Simulation summary

C₂Ge₂Si₃Sn (space group No. 156); PW91; theoretical bandgap energy 0.00 eV
P₂PbSi (space group No. 160); r2SCAN; theoretical bandgap energy 0.49 eV
rhodochrosite (MnCO3) (space group R-3c), -1% biaxial strain in the (10-10) plane; SCAN; theoretical bandgap energy 3.28 eV
S₅SeSn₃, 2D sheet; HSE06; theoretical bandgap energy 1.93 eV
KLaO₂ (space group No. 166); HSE06@PBE; theoretical bandgap energy 5.34 eV
R-Nb₂O₅; GW (G0W0@PBE); theoretical bandgap energy 3.59 eV; vs experiment: Nb2O5 (phase not stated): band gap 3.48 eV
HfO₂ (space group No. 137); PBE; theoretical bandgap energy 4.86 eV; vs experiment: HfO2 (phase not stated): band gap 5.5 eV
N₂NbTi (space group No. 123), +1.5% biaxial strain in the (001) plane, other dimensions held; PBEsol; theoretical bandgap energy 0.00 eV
Fe₂Ni₂Ru (space group No. 107), on the lattice of Fe2CoNi2; PBEsol; theoretical bandgap energy 0.00 eV
BiGaIn₂P₂ (space group No. 156), -1.5% biaxial strain in the (0001) plane; LDA; theoretical bandgap energy 0.00 eV
HgS₂Zn (space group No. 3); r2SCAN; theoretical bandgap energy 0.68 eV
B2 CoAl (space group Pm-3m), at 6 GPa; LDA (VWN); theoretical bandgap energy 0.00 eV; vs experiment: CoAl (Pm-3m) at ambient pressure: band gap 0 eV (metallic, no gap)
HfO₈Ti₃ (space group No. 21), +3% biaxial strain in the (100) plane, other dimensions held; GFN1-xTB (tight binding); theoretical bandgap energy 1.61 eV
NaSbSn (space group No. 129); HSEsol; theoretical bandgap energy 0.00 eV
Al₂BiLaO₆ (space group No. 121), -1.5% uniaxial strain along [001], other dimensions held; PBEsol; theoretical bandgap energy 2.56 eV
SnGeS2Se2 (space group Pm), +1.6% uniaxial strain along [001]; B3LYP; theoretical bandgap energy 1.31 eV
O₂PbSn (space group No. 28), +2% biaxial strain in the (001) plane; LDA (remark: doubtful: the k-points may have missed a band edge, or a crossing of bands); theoretical bandgap energy 1.56 eV
WMoS2Se2 (space group Cm), +1.6% uniaxial strain along [010]; GW (G0W0@PBE); theoretical bandgap energy 1.15 eV; vs experiment: WMoS2Se2 (alloy, P63/mmc): optical gap 1.74 eV (nanostructure, UV-Vis absorbance)
Al₃AsP₂ (space group No. 8); PBE; theoretical bandgap energy 1.50 eV
Ba₂O₆RuSn (space group No. 123), -1% uniaxial strain along [100]; PW91; theoretical bandgap energy 0.00 eV
MgO₂Zn (space group No. 123), +2% biaxial strain in the (001) plane; HSE06@PBE; theoretical bandgap energy 3.02 eV; vs experiment: Mg0.5Zn0.5O (alloy): band gap 4.5 eV (film)
Li2InSn (space group Fm-3m), at 2 GPa; WC; theoretical bandgap energy 0.00 eV
Ga₃In₅S₂Se₆ (space group No. 156); PBE+D3(BJ); theoretical bandgap energy 0.52 eV
tetragonal F₂Mg; PBEsol; theoretical bandgap energy 6.87 eV; vs experiment: optical gap 11.8 eV (single crystal, approximate one-photon absorption edge)